DFT results

Crystal & Symmetry & Case & Theory & Remark & Result & expt. \\
\hline
(110)-oriented cubic CsKS surface & F-43m, #216 & film 10.9 angstroms in thickness & r²SCAN & doubtful: it includes the strain energy of another functional's geometry & specific surface energy 0.18 J/m^2 & - \\
orthorhombic In₃GaP₄ & Amm2, #38 & Ti_In center (site 2 of 2), site fraction 1/12 & GGA-PBEsol & - & substitution energy E_sub -0.08 eV & - \\
rhombohedral copper scandium oxide & - & Va_O⁰ center, calculated in a cell of 28 atoms & GGA-PBE & - & maximum atomic displacement in the host lattice 0.357 Å & - \\
hexagonal Ti₅Ge₃ & P6₃/mcm, #193 & Geᵢ⁰ center, calculated in a cell of 32 atoms & GGA-PBEsol & - & maximum atomic displacement in the host lattice 0.159 Å & - \\
luzonite AlGa3As4 & P-43m & - & r²SCAN & doubtful: it includes the strain energy of another functional's geometry & formation enthalpy -0.50 eV atom⁻¹ & - \\
tetragonal Nb₄CN₄ & I4/m, #87 & - & GGA-PBEsol & - & mean atomic volume 11.3 A^3/atom & - \\
cubic SnSi₃C₄ & P-43m, #215 & Va_Si⁰ center, 32 atoms per supercell, pure elements as reference & SevenNet-0 (machine-learned potential) & - & E_form 7.92 eV & - \\
Ni3Fe & Pmmn & (100) surface, 4.0 Å film & GGA-PBE & - & magnetic moment per atom 1.23 μ_B/atom & - \\
trigonal SnSSe & P3m1, #156 & two-dimensional (2D) nanosheet, number of layers: 1 & LDA & - & calculated VBM–CBM gap 0.84 eV & SnSSe (alloy, P-3m1): band gap = 1.59 eV (nanostructure, diffuse reflectance) \\
(100)-oriented orthorhombic Ga₃N₂As surface & Imm2, #44 & film 3.4 angstroms in thickness & GGA-PBEsol & - & VBM depth below vacuum 5.60 eV & - \\
(10-10)-oriented wurtzite magnesium telluride surface & P6₃mc, #186 & film 12.0 angstroms in thickness & LDA & - & VBM depth below vacuum 6.15 eV & - \\
(110)-oriented cubic Ta₂NbIr surface & Fm-3m, #225 & film 9.0 angstroms in thickness & LDA & - & electronic DOS in a window of about ±0.2 eV centered on the Fermi energy 0.799 states/eV per atom & - \\
zinc-blende SnC & F-43m & (110) surface, 7.2 Å film, hydrogen-capped & GGA-PBE & - & z_max − z_min of the non-H nuclei in the slab 5.375 Å; shortest distance between non-H atoms 2.174 Å & - \\
orthorhombic GaAlN₂ & Pmn2₁, #31 & Zn_Ga center, site fraction 1/8 & RPBE+D3 & - & calculated largest gap near EF 2.852 eV; calculated energy gap between occupied and unoccupied states 0.000 eV & - \\
rhombohedral SrCaIr₃O₈ & R3m, #160 & - & LAK & - & calculated VBM–CBM gap 0.00 eV & - \\
(100)-oriented orthorhombic Ag₃Sn surface & - & film 9.6 angstroms in thickness & r²SCAN & - & work function Φ 4.45 eV & - \\
trigermanium tetranitride (Ge₃N₄) & - & thin film exposing the (0001) face, with a thickness of about 8 Å & r²SCAN & - & EA 5.15 eV & - \\
indium monoantimonide (InSb) & - & - & r²SCAN & - & mean atomic volume 35.2 A^3/atom & volume = 33.85 Å³/atom (diffraction) \\
rhombohedral SbVC₂ & R3m, #160 & - & SCAN & doubtful: it includes the strain energy of another functional's geometry & formation enthalpy 0.72 eV atom⁻¹ & - \\
monoclinic Pt₈GeSi₃ & C2/m, #12 & Ge_Pt⁰ center (next to 2 Ge, 6 Pt and 2 Si), calculated in a cell of 24 atoms & GGA-PBEsol & - & electronic DOS in a window of about ±0.4 eV centered on the Fermi energy 0.358 states/eV per atom & - \\
MoSeTe & R3m & - & r²SCAN & - & reciprocal of the direction-averaged inverse hole effective mass 1.058 m_0 & - \\
rhombohedral PbSnTe₂ & R-3m, #166 & - & GGA-PBEsol & - & formation enthalpy -0.33 eV atom⁻¹ & - \\
zinc-blende ZnS & F-43m & (110) surface, 15.2 Å film & GGA-PBE & - & VBM depth below vacuum 6.03 eV & ionisation energy = 7.5 eV ((110) face, photoemission) \\
CsSb2S4 & P-1 & neutral Cs vacancy, 28-atom cell & GGA-PBE & - & mean outward displacement of first-shell atoms from the defect site 0.065 Å; maximum atomic displacement in the host lattice 0.671 Å & - \\